At the r2SCAN level, B2 RhAl shows a DOS within ~0.2 eV of EF of 0.242 states/eV per atom and an avg. Fermi velocity vF of 6.121 10⁵ m/s. At the PBE level, Na4NI [P-6m2] shows a V/N of 25.6 Å3/atom. Experimentally, CaMgC2O6 (R-3) has a volume of 10.67 Å³/atom (diffraction). At the MACE-MPA-0 (machine-learned potential) level, dolomite (CaMgC2O6) shows a V/N of 11.0 Å3/atom. At the PBE level, Rb4SnO4 [P-1] (+1% uniaxial strain along [100]) (remark: doubtful) shows a harmonic average of the effective mass of holes over crystal directions of 3.222 m_e. In experiments on unstrained Li3N (P6/mmm), the static permittivity is 10.5 (in the basal plane, infrared reflectivity). At the PBE level, alpha-Li3N (-1% isotropic strain within the (0001) plane) (remark: doubtful) shows a static dielectric constant κ of 10.7. At the PBE level, orthorhombic PdPt [Imm2] (cell parameters taken from NiPt) shows a DOS within ~0.2 eV of EF of 1.444 states/eV per atom. According to PBE, a sheet of WMoSe4 (on the lattice of WMoS4) has an ionization energy of 5.05 eV. At the r2SCAN level, hexagonal La2Hg [P6_3/mmc] shows a V/N of 31.6 Å3/atom. As measured, unstrained Y6NiI10 (P-1) has a volume of 36.06 Å³/atom (293 K, diffraction). According to PBEsol, triclinic Y6NiI10 [P-1] (+0.75% uniaxial strain parallel to [001]) has a V/N of 35.6 Å3/atom. At the PBE level, tetragonal FeYAsS [P4/nmm] (AFM stacking of FM (001) layers) shows a V/N of 19.8 Å3/atom. According to r2SCAN, CaLaTi2O6 [Fm-3m] (at 1.5 GPa) has a V/N of 11.7 Å3/atom. According to PBE+D3, hexagonal Ba3SSe2 [P-6m2] has a CBM effective mass of 0.70 m_e. Experiment gives NiN6H12O4 (C2/m) a = 10.628, b = 6.887, c = 5.974 Å (single crystal, 295 K, single-crystal X-ray diffraction, on the paper's own axes) and a density of 1.82 g/cm³ (trans, monoclinic, 295 K). At the r2SCAN+rVV10 level, NiN6H12O4 [C2/m] shows a lattice parameter a of 10.46 Å, a cell parameter along the b axis of 6.581 Å, a length of lattice vector c of 5.758 Å, a density ρ of 2.019 g/cm3, a mean distance to the closest neighbouring atom of 1.128 Å and an angle β between the conventional lattice vectors a and c of 114.8 degrees. Experimentally, unstrained Li3PO4 (Pnma) has a volume of 9.93 Å³/atom (diffraction). At the MACE-MPA-0 (machine-learned potential) level, orthorhombic Li3PO4 [Pnma] (-1% isotropic strain within the (001) plane) shows a V/N of 10.2 Å3/atom. According to PBE, monoclinic PtNi3Si4 [Pm] (-3% uniaxial strain parallel to [010]) has a theoretical Eg of 0.00 eV. At the r2SCAN level, tetragonal Pb2ZrSnO6 [P4/mmm] shows a lattice parameter a of 4.134 Å, a length of lattice vector c of 8.196 Å, a density ρ of 8.537 g/cm3, a mean distance to the closest neighbouring atom of 2.216 Å, a smallest first-neighbour distance of lead of 2.885 Å and a maximum first-shell bond length around lead of 2.937 Å. At the r2SCAN+SOC level, WZrTi2Si8 [Amm2] (on the lattice of HfZrTi2Si8) shows a theoretical Eg of 0.00 eV. According to mBJ, In3AlO6 [R3] has a theoretical Eg of 3.37 eV. At the PBE level, orthorhombic Co2NiSi6 [Immm] shows a theoretical Eg of 0.00 eV. At the PBE level, tetragonal Ta2Se8I [I422] (-0.8% isotropic strain within the (001) plane) shows a strain energy per atom of 0.780 meV/atom and a mean biaxial stress (tension positive) of -0.318 GPa. Measurements on unstrained BN (hexagonal layered, AA' stacking, P63/mmc) find a = 2.507, c = 6.671 Å (300 K, synchrotron powder XRD). Measurements on unstrained BN (hexagonal, P63/mmc) find a density of 2.27 g/cm³ (theoretical density). At the rVV10 level, h-BN (+1.2% isotropic strain within the (0001) plane) shows a lattice parameter a of 2.549 Å, a length of lattice vector c of 6.667 Å, a density ρ of 2.196 g/cm3, a mean distance to the closest neighbouring atom of 1.472 Å, a smallest first-neighbour distance of boron of 1.472 Å and a maximum first-shell bond length around boron of 1.472 Å. At the r2SCAN level, AgYOS [Pmm2] shows a theoretical minimum direct energy gap of 1.397 eV. At the GW (G₀W₀@PBE) level, trigonal GeC5 [P3m1] (-1.2% isotropic strain within the (0001) plane) shows a theoretical Eg of 1.37 eV. At the PBEsol level, trigonal NiP2O6 [P-31m] (remark: not the ground state) shows an E_f of -1.81 eV per atom.